Simulation summary

formula & space group & system & experimental value & theory & remark & result \\
\hline
Ti2MoWAg6Al6 & Fmmm & under uniaxial strain of +1.2% in the [010] direction & - & EAM (force field) & - & average volume per atom 17.2 Å3/atom \\
B$_{4}$NAsSb$_{2}$ & #38 & - & - & HSE06 & doubtful: it includes the strain energy of another functional's geometry & E$_{form}$ 0.53 eV per atom \\
Cu$_{5}$Ag$_{4}$Co$_{3}$ & #156 & - & - & PBEsol & - & E$_{form}$ 0.19 eV per atom \\
In$_{2}$GeSTe$_{2}$ & #156 & - & - & LDA & - & density of states within about 0.2 eV of the Fermi energy 0.308 states/eV per atom \\
Ca2Ir4InGe3 & P-4m2 & -2.4% uniaxial strain along [001] & - & HSE06 & - & calculated E$_{g}$ 0.00 eV \\
CoRh & P4/nmm & - & - & LDA & doubtful & density of states within about 0.2 eV of the Fermi energy 1.320 states/eV per atom \\
HgCu$_{2}$SiSeS$_{2}$Te & #8 & - & - & r2SCAN & - & E$_{form}$ -0.35 eV per atom \\
MgTi2O4 & Cmcm & - & - & PBEsol+DMFT & - & largest long-lived d-shell local moment in the paramagnetic state 0.200 Bohr magnetons; maximum instantaneous local moment of a d shell 1.341 Bohr magnetons; m*/m$_{band}$ 1.421 \\
NbKO$_{3}$ & #99 & - & - & HSE06 & - & calculated E$_{g}$ 2.95 eV \\
SrHOF & P63mc & - & - & MVS & doubtful & m$_{h}$* (harmonic average over directions) 7.271 m0 \\
ordered Zr$_{0.5}$Ti$_{0.5}$Pd & #123 & -0.5% biaxial strain in the (001) plane & - & HSE03 & - & density of states within about 0.2 eV of the Fermi energy 0.657 states/eV per atom; ⟨v$_{F}$⟩ 4.807 10⁵ m/s \\
TaLaPb$_{2}$O$_{6}$ & #148 & - & - & SOGGA & - & E$_{form}$ -2.33 eV per atom \\
1T-MoS$_{2}$ & - & at 2 GPa & - & r2SCAN+D3(BJ) & - & density of states within about 0.2 eV of the Fermi energy 0.387 states/eV per atom; ⟨v$_{F}$⟩ 4.146 10⁵ m/s \\
cubic perovskite VBaO$_{3}$ & - & +3% uniaxial strain along [111] & - & LDA & - & calculated E$_{g}$ 0.00 eV \\
Pt$_{2}$RhMo$_{5}$ & #156 & - & - & MACE-MPA-0 (machine-learned potential) & - & E$_{form}$ 0.05 eV per atom \\
GaTlSSe & #186 & +2.4% uniaxial strain along [11-20] & - & PBEsol+D3(BJ) & - & calculated E$_{g}$^dir 0.205 eV \\
CrB$_{3}$ & #166 & on the lattice of WB3 & - & SCAN & - & calculated E$_{g}$ 0.00 eV \\
PdK$_{2}$S$_{2}$ & #36 & - & - & r2SCAN & - & calculated E$_{g}$ 1.36 eV \\
NiCuAl & Imma & at 1.5 GPa & - & LDA & - & density of states within about 0.2 eV of the Fermi energy 0.481 states/eV per atom \\
CoTaSi & #216 & on the lattice of WCoSi & - & r2SCAN & - & average nearest-neighbor distance 2.390 angstrom; ⟨d⟩ from the Ta site to its 4 NNs 2.390 angstrom \\
MoVPtTe$_{6}$ & #8 & - & - & r2SCAN+rVV10 & - & density of states within about 0.2 eV of the Fermi energy 0.323 states/eV per atom \\
L12 PtFe$_{3}$ & - & +1% biaxial strain in the (111) plane, other dimensions held & unstrained PtFe3 (Pm-3m): ordered moment = 2.7 μB (for Fe) & r2SCAN & - & ⟨v$_{F}$⟩ 2.989 10⁵ m/s; degree of spin polarisation around E$_{F}$ -79.71 %; largest single-site spin moment (m$_{max}$) 3.080 Bohr magnetons; mean in-plane normal stress in the tension-positive convention 2.736 GPa \\
MoRu$_{2}$VN$_{4}$ & #156 & - & - & MACE-MPA-0 (machine-learned potential) & - & elastic modulus C$_{44}$ 65.02 GPa; Voigt-Reuss-Hill Poisson ratio ν$_{VRH}$ 0.335; longitudinal wave speed c$_{L}$ in a polycrystal 6.962 km s⁻¹; speed of sound (shear waves, polycrystal) 3.470 km s⁻¹; elastic Debye temperature θ$_{D}$ 548.6 K \\
NbTiHf$_{4}$N$_{6}$ & #156 & +5.4% shear strain between [0001] and [1-100] & - & r2SCAN & - & density of states within about 0.4 eV of the Fermi energy 0.327 states/eV per atom; strain energy per atom 22.13 meV per atom; tangential stress 11.90 GPa \\
LaN & #225 & on the lattice of ThN & LaN (rocksalt (B1), Fm-3m): bulk modulus = 135 GPa (powder, 300 K, high-pressure XRD) & r2SCAN & - & bulk elastic modulus 171 GPa \\
PbPd$_{2}$Sc$_{2}$ & #127 & -3% biaxial strain in the (110) plane & - & HSE06 & - & strain energy per atom 18.14 meV per atom; mean in-plane normal stress in the tension-positive convention -5.331 GPa \\
Ni$_{4}$Ir$_{2}$MoW & #38 & - & - & HSE06 & - & calculated E$_{g}$ 0.00 eV \\
Co$_{2}$Ag$_{2}$TeO$_{6}$ & #12 & - & - & r2SCAN+rVV10 & - & magnetic moment per atom 0.55 μB per atom \\
HgMn$_{2}$C & #166 & - & - & PET-OMat-S (machine-learned potential) & - & lowest q = 0 optical phonon frequency ν$_{opt}$ (minus sign if imaginary) 69.92 cm^-1 \\
YMg & #221 & on the lattice of MgLa & - & GW (G0W0@PBE) & - & calculated E$_{g}$ 0.00 eV \\
Al$_{3}$GaP$_{2}$As$_{2}$ & #38 & -2.4% biaxial strain in the (010) plane & - & PET-OMat-S (machine-learned potential) & - & strain energy per atom 12.24 meV per atom; mean in-plane normal stress in the tension-positive convention -3.766 GPa \\
Ga$_{2}$Ni$_{12}$VTa & #139 & - & - & MACE-MPA-0 (machine-learned potential) & - & G$_{VRH}$ 95.68 GPa; Young's modulus (Voigt–Reuss–Hill average) 247.0 GPa; elastic modulus C$_{11}$ 348.1 GPa; elastic modulus C$_{12}$ 94.73 GPa; elastic modulus C$_{13}$ 155.0 GPa; elastic modulus C$_{33}$ 267.4 GPa \\